First-principles data

GGA-PBEsol run on tungsten dinitride (P-6m2), under biaxial strain of +1.2% in the (10-10) plane finished: volume = 9.6 Å³ per atom [experiment: unstrained WN2 (R-3m): volume 13.18 Å³/atom (diffraction)]
DFT-LDA run on xenon (P6₃/mmc), external pressure of 4.5 GPa finished: volume = 37.7 Å³ per atom
optPBE-vdW run on Ag₂ZnSiS₄ (I-42m) finished: average electron effective mass = 0.19 mₑ
HSE run on RbHgInF₆ (P312) finished: theoretical lowest direct band-gap energy E_dir = 5.024 eV
PET-OMAD-S (machine-learned potential) run on AlBNP (P3m1), -1.5% biaxial strain in the (0001) plane finished: volume = 11.1 Å³ per atom
r²SCAN run on Mo₃Co₂Ni (P-6m2) finished: ΔE_f = 0.30 eV/atom
GGA-PBEsol run on BaGa₂SiIn (Fmm2) finished: volume = 23.2 Å³ per atom
HSE run on MgSc₂Au (P4/mmm) finished: mean density of states in a window of roughly ±0.2 eV centred on E_F = 0.502 states/eV per atom, Fermi velocity averaged over the Fermi surface = 5.729 10⁵ m/s, G_VRH = 46.24 GPa, Hill Young's modulus E_H = 114.1 GPa, C11 = 128.7 GPa, C12 = 55.87 GPa
r²SCAN run on Ga₃Al₃P₂Sb₄ (P3m1), uniaxially strained by -1.5% along [11-20] finished: min. optical phonon freq. at Γ (imag. as negative) = 32.64 1/cm
AM05 run on rhombohedral BFO (R3c) finished: maximum site-projected spin moment = 3.642 μ_B [experiment: ordered moment 3.7 μB (perovskite, for Fe, neutron diffraction)]
r²SCAN run on HfScB₄ (P6/mmm), (1,1) superlattice finished: ΔE_f = -1.01 eV/atom
r²SCAN run on Pb2CdSnS4 (R-3m), on the lattice of Pb2CdSnSe4 (remark: without LO-TO splitting) finished: highest-frequency Γ mode without LO–TO splitting = 215 1/cm
LDA+U run on AgCuAl₂O₄ (P-6m2) finished: theoretical energy gap = 2.02 eV
HISS run on BaCuGa (P4/nmm) finished: mean density of states in a window of roughly ±0.2 eV centred on E_F = 0.591 states/eV per atom
r2SCAN+rVV10 run on molybdenum(III) bromide (C2/m) finished: highest Gamma-point phonon wavenumber of the calculated cell = 262.1 1/cm, maximum site-projected spin moment = 2.308 μ_B
PET-OMAD-S (machine-learned potential) run on W₂Mo₄RuIr (Pmmm) finished: min. optical phonon freq. at Γ (imag. as negative) = 87.06 1/cm
HSE run on Ti₂Cu₃Ga (P4/mmm) finished: ΔE_f = -0.10 eV/atom
GGA-PBEsol run on Zn₃Ga (I4/mmm) finished: product of resistivity and electron mean free path in the ab plane = 5.833 10⁻¹⁶ Ω m², ρ_0λ along c = 6.234 10⁻¹⁶ Ω m²
r²SCAN run on Zn₂STe (R3m), under biaxial strain of +1% in the (10-10) plane finished: lattice parameter c = 20.18 Å, density = 4.975 g/cm3, mean nearest-neighbor separation = 2.422 Å, shortest bond length from Zn to its first coordination sphere = 2.335 Å, longest Zn bond length in the first coordination shell = 2.658 Å, strain along the (10-10) plane normal = -0.730 %
DFT-LDA run on NaLiH₄O₂BrI (Pm), external pressure of 2 GPa finished: volume = 13.4 Å³ per atom
GGA-PBEsol run on chalcopyrite magnesium silicon nitride (I-42d) finished: volume = 10.6 Å³ per atom
HSE03 run on Rb₃CuI₂ (Immm) finished: theoretical lowest direct band-gap energy E_dir = 2.554 eV, directionally averaged hole effective mass (harmonic mean) = 1.903 mₑ, G_VRH = 4.57 GPa, Hill Young's modulus E_H = 11.64 GPa, Poisson's ratio (Voigt–Reuss–Hill average) = 0.273, aggregate compressional wave velocity V_P = 2.160 km/s
r²SCAN run on LaIn2BiTe4 (P2/m), +3.6% biaxial strain in the (001) plane finished: E(ε) − E(0) = 12.78 meV atom⁻¹, average in-plane stress (tensile positive) = 1.558 GPa
DFT-LDA run on K4SSe (R-3m) (remark: doubtful: it includes the strain energy of another functional's geometry) finished: ΔE_f = -1.14 eV/atom
TPSS run on Zr₄B₂TeSe (P-6m2), in the unit cell of Zr₄C₂TeSe finished: mean density of states in a window of roughly ±0.2 eV centred on E_F = 0.506 states/eV per atom
HSE run on Sc₂AlHg (Fm-3m), in the unit cell of Sc₂AlIn (remark: without LO-TO splitting) finished: highest-frequency Γ mode without LO–TO splitting = 257 1/cm
r²SCAN run on TiSi2-type titanium digermanide finished: longest Ti bond length in the first coordination shell = 2.913 Å
SCAN0 run on YSH (P63/mmc), -2% biaxial strain in the (11-20) plane finished: theoretical lowest direct band-gap energy E_dir = 3.768 eV, E(ε) − E(0) = 9.714 meV atom⁻¹, average in-plane stress (tensile positive) = -4.885 GPa
GGA-PBEsol run on InSi₅ (P4/mmm) finished: min. optical phonon freq. at Γ (imag. as negative) = 42.58 1/cm
GGA-PBEsol run on MgTaRh₂ (Fm-3m) finished: ΔE_f = -0.53 eV/atom
SCAN run on Pb2MgS3 (P-3m1) (remark: doubtful: it includes the strain energy of another functional's geometry) finished: ΔE_f = -0.92 eV/atom
DD-RSH-CAM run on LiMnBr4 (I-4) finished: magnetization M = 0.00 μB/atom